DFT results

Q: What does PET-MAD-S 1.6 (machine-learned potential) give for TaN (space group P-6m2) (on the lattice of WN)?
A: The lowest optical-branch frequency at the BZ center (negative for an imaginary mode) is 545.1 cm⁻¹.

Task: estimate the DFT-LDA result for CuGaO2 (space group I4mm) (at 12 GPa).
Answer: average band velocity magnitude at E_F 5.907 10⁵ m/s

Task: estimate the EAM (force field) result for NiW (space group R-3m).
Answer: Hill shear modulus 29.98 GPa, aggregate Young's modulus Y (VRH) 83.78 GPa, elastic stiffness coefficient c11 220.6 GPa, elastic stiffness coefficient c12 114.3 GPa, elastic stiffness coefficient c13 80.31 GPa and elastic stiffness coefficient c33 233.0 GPa

Task: estimate the GGA-PBE result for wurtzite CdSe (space group P63mc) (uniaxially strained by +1% along [0001], zero transverse strain).
Answer: lowest optical-branch frequency at the BZ center (negative for an imaginary mode) 35.63 cm⁻¹

Task: estimate the GGA-PBEsol result for PbZnSe2 (space group R-3m) (biaxial ε_∥ = -2.4%, (0001) plane).
Answer: lowest optical-branch frequency at the BZ center (negative for an imaginary mode) 31.83 cm⁻¹

Q: What does GGA-PBEsol give for VC (space group P-6m2)?
A: The net magnetic moment μ is 0.27 μB per atom.

Q: What does MACE-MPA-0 (machine-learned potential) give for SrAgAs (space group P63/mmc) (uniaxial strain ∥ [1-100]: -2.4%)?
A: The mean atomic volume is 25.3 A^3/atom.
Measurements on unstrained SrAgAs (P63/mmc) find a volume of 24.55 Å³/atom (diffraction).

Task: estimate the GGA-PBEsol result for Ge7Si (space group P3m1) (uniaxial strain ∥ [11-20]: -2.25%).
Answer: average lateral strain 0.471 %

Q: What does DFT-LDA give for ScInN2 (space group P4/mmm) (uniaxial strain ∥ [110]: +3.6%)?
A: The total energy per atom referenced to zero strain is 11.86 meV atom⁻¹ and the uniaxial tensile stress (negative in compression) is 8.492 GPa.

Q: What does GGA-PBEsol give for Sr2ZrPbO6 (space group Fm-3m)?
A: The calculated minimum direct energy gap is 2.782 eV.

Task: estimate the PET-OMat-S (machine-learned potential) result for LiZnN (space group P-43m).
Answer: mean atomic volume 10.3 A^3/atom
Measurements on LiZnN (F-43m) find a volume of 9.67 Å³/atom (diffraction).

Q: What does r²SCAN give for cubic RbGeI3 (at 1.5 GPa)?
A: The calculated minimum direct energy gap is 0.291 eV.

Task: estimate the GGA-PBEsol result for a two-dimensional (2D) nanosheet of AuGaSSe (remark: doubtful).
Answer: E_vac − E_F 5.15 eV

Q: What does MS2 give for HgGa2As2 (space group Cmmm) (remark: doubtful)?
A: The electronic density of states near the Fermi level (within about 0.2 eV) is 0.379 states/eV per atom.

Task: estimate the GGA-PBEsol result for Ti2AlN (space group P63/mmc).
Answer: compression modulus 166 GPa
Measurements on Ti2AlN (P63/mmc) find a bulk modulus of 169 GPa (MAX phase).

Q: What does r²SCAN give for Ba2GaTaO6 (space group P4/mmm) (biaxial ε_∥ = +1.2%, (100) plane) (remark: without LO-TO splitting)?
A: The highest Γ-point phonon frequency is 685 cm⁻¹.